DFT results

- monoclinic CdHgSSe in Cm: r2SCAN volume 28 Å³/atom
- tetragonal CrNi₅ in P4/mmm: MEAM (force field) volume 11 Å³/atom
- monoclinic copper(III) fluoride in C2/m: HSE06+D3 volume 12 Å³/atom
- rhombohedral Co₅Te₆ in R3̄: LDA volume 18 Å³/atom
- orthorhombic perovskite SmRhO₃: PBEsol volume 12 Å³/atom [measured: volume = 11.81 Å³/atom (294 K, diffraction)]
- monoclinic Pt₁₀In₅Ga in P2/m: GAM volume 17 Å³/atom
- tetragonal Ti₂Ru₃Ga in P4/mmm: PBEsol volume 14 Å³/atom
- orthorhombic Fe₄Co in Fmmm: r2SCAN+rVV10 volume 11 Å³/atom
- rhombohedral Zr₃O₂ in R3̄c: r2SCAN volume 14 Å³/atom
- trigonal RbLiPbCl₆ in P312: PET-MAD-S 1.6 (machine-learned potential) volume 31 Å³/atom
- Lu3CuO6 in P-1: r2SCAN volume 12 Å³/atom
- tetragonal BaAg₂Bi₂ in P4/nmm: PBEsol volume 28 Å³/atom
- tetragonal MoNi₂Cu in P4/mmm: r2SCAN volume 12 Å³/atom
- orthorhombic La₂SnO₅ in Pbam: HSE06 volume 14 Å³/atom
- SrMg2Au in Cmcm: r2SCAN+SOC volume 26 Å³/atom
- orthorhombic CdZn₃Se₃Te in Imm2: Stillinger-Weber (force field) volume 25 Å³/atom